Calculated properties

hybrid DFT (HSE06) run on 6H-silicon carbide, (10-10)-plane biaxial strain: +1% finished: calculated bandgap = 2.8 eV [observed: unstrained SiC (6H, P63mc): band gap = 2.86 eV (298 K, indirect)]
PET-OMat-S (machine-learned potential) run on Ga3AlP2Sb2 (space group P3m1), +2% uniaxial strain along [11-20] finished: volume = 26 Å3/atom
DFT (r2SCAN) run on GaIn4As3P2 (space group R3m), at 3 GPa finished: volume = 25 Å3/atom
DD-r²SCANH run on Mg2AgInSe4 (space group I-42m, No. 121), (100)-plane biaxial strain: -0.75% finished: calculated minimum direct band gap = 2.691 eV
DFT (r2SCAN) run on Cs2PuBrCl5 (space group Cm, No. 8) finished: total magnetic moment per atom = 0.4 μ_B/atom
DFT (LDA) run on Cs2NaLi3F6 (space group C2, No. 5) finished: effective mass of electrons = 0.52 m_e
HSE06+D3(BJ) run on CuAlCOCl4 (space group P-1, No. 2), [100] axis strained uniaxially by +1% (remark: doubtful: the cell may not be fully relaxed) finished: calculated minimum direct band gap = 5.535 eV
DFT (PBEsol) run on YCd2NbO6 (space group R3) finished: effective mass of electrons = 0.44 m_e
DFT (r2SCAN) run on SrCaRh3Mg (space group R3m, No. 160) finished: crystallographic density D_x = 6.611 g/cm³, ⟨d_NN⟩ = 2.816 Å, mean bond length at the Ca site for 16-fold coordination = 3.246 Å, mean bond length at the Sr site for 16-fold coordination = 3.246 Å
HSE06+D3 run on Sc2CF2 (space group R-3m, No. 166), (0001)-plane biaxial strain: +2.25% finished: lowest zone-centre optic mode frequency (negative when imaginary) = 170.6 1/cm
DD-RSH-CAM run on Te4Sb3AsCl4 (space group Cm), -3% biaxial strain in the (001) plane, other dimensions held finished: calculated bandgap = 1.1 eV
DFT (r2SCAN) run on InAlGa2S6 (space group Cm, No. 8) (remark: doubtful) finished: orientationally averaged effective hole mass (harmonic average) = 0.862 m_e
MACE-MPA-0 (machine-learned potential) run on strontium metatantalate (SrTa2O6) (space group C2/m, No. 12) finished: volume = 15 Å3/atom [observed: SrTa2O6 (Pnma): volume = 13.12 Å³/atom (diffraction)]
r²SCAN+rVV10 run on ordered MoSe1.25Te0.75 (space group P3m1, No. 156) finished: lowest zone-centre optic mode frequency (negative when imaginary) = 16.00 1/cm
DFT (r2SCAN) run on Na2RaSnSe4 (space group I-42m, No. 121) finished: mean high-frequency relative permittivity = 4.726, static refractive index n(0) averaged over directions = 2.174, n_e − n_o = 0.021
DFT (r2SCAN) run on CuSbS (space group Pnma, No. 62) finished: formation enthalpy = -0.2 eV per atom
DFT (r2SCAN) run on AcScTeO6 (space group P312, No. 149), [0001] axis strained uniaxially by +1% finished: volume = 15 Å3/atom
DFT (PBEsol) run on RbCdYCl6 (space group P312) finished: Hill-averaged shear modulus G_H = 5.67 GPa, VRH-averaged elastic modulus E = 15.05 GPa, C11 = 30.52 GPa, C12 = 16.27 GPa, C13 = 10.54 GPa, C33 = 13.02 GPa
B3PW91 run on KLuO2 (space group P63/mmc, No. 194), strained +6.75% in shear between [1-100] and [11-20] finished: calculated bandgap = 5.6 eV
SevenNet-l3i5 (machine-learned potential) run on lutetium orthovanadate (LuVO4) (space group P2/c, No. 13) finished: volume = 11 Å3/atom [observed: LuVO4 (I41/amd): volume = 12.80 Å³/atom (298 K, diffraction)]
LAK run on SnGe3RuP4 (space group P1, No. 1) finished: orientationally averaged effective hole mass (harmonic average) = 1.153 m_e
DFT (r2SCAN) run on Cu2In (space group Cmcm, No. 63) (remark: without LO-TO splitting) finished: highest phonon wavenumber at q = 0 (without LO–TO splitting) = 215 1/cm
PET-OMat-S (machine-learned potential) run on Ba2MgS3 (space group P-3m1, No. 164) (remark: without LO-TO splitting) finished: highest phonon wavenumber at q = 0 (without LO–TO splitting) = 280 1/cm
r²SCAN+rVV10 run on CaScCuTe3 (space group P21/m, No. 11) finished: volume = 27 Å3/atom
hybrid DFT (HSE06) run on rubidium tetrahydroborate (RbBH4) (space group F-43m, No. 216), same cell size and shape as CsBH4 finished: calculated bandgap = 7.0 eV
HISS run on MgRuAl (space group Pmmm, No. 47) finished: lowest zone-centre optic mode frequency (negative when imaginary) = 149.0 1/cm
DFT (LDA) run on YHBrI (space group P63mc, No. 186), under 1 GPa pressure finished: volume = 22 Å3/atom
SCAN run on AgAlSiSe4 (space group I-4, No. 82) finished: formation enthalpy = -0.6 eV per atom
HISS run on chalcopyrite silver aluminium selenide (space group I-42d, No. 122) finished: calculated bandgap = 2.8 eV [observed: band gap = 2.55 eV (chalcopyrite)]
mBEEF run on NaLiTa2S4 (space group P-3m1), -1% biaxial strain in the (0001) plane finished: E_strain = 2.612 meV atom⁻¹, half-trace of the in-plane stress tensor (compression negative) = -2.523 GPa
DFT (r2SCAN) run on AlB3N4 (space group P-4m2), at 3 GPa (remark: without LO-TO splitting) finished: highest phonon wavenumber at q = 0 (without LO–TO splitting) = 1193 1/cm
DFT (r2SCAN) run on K2PdO2 (space group Immm, No. 71) finished: lowest zone-centre optic mode frequency (negative when imaginary) = 102.9 1/cm